Q: What does r2SCAN give for BiRe2O6 (space group C2/c)?
A: The atomic volume is 12.2 Å³ per atom.

Q: What does r2SCAN give for In3Ta5O17 (space group P-1)?
A: The atomic volume is 12.1 Å³ per atom.

Q: What does r²SCAN+rVV10 give for CsSrBr2Cl (space group P4_2/mcm)?
A: The atomic volume is 38.0 Å³ per atom.

Task: estimate the r2SCAN result for antimony phosphate (space group Fddd).
Answer: atomic volume 19.8 Å³ per atom

Task: estimate the r²SCAN+U result for Li3CrO4 (space group P-43m).
Answer: atomic volume 16.1 Å³ per atom

Task: estimate the r²SCAN+rVV10 result for Fr3InCl6 (space group R-3c).
Answer: atomic volume 38.9 Å³ per atom

Task: estimate the r2SCAN result for Li3GdRh5B (space group P2/m).
Answer: atomic volume 13.8 Å³ per atom

As measured, CdTe (F-43m) has a volume of 34.01 Å³/atom (diffraction).
Q: What does r²SCAN+rVV10 give for CdTe (space group P6422)?
A: The atomic volume is 30.8 Å³ per atom.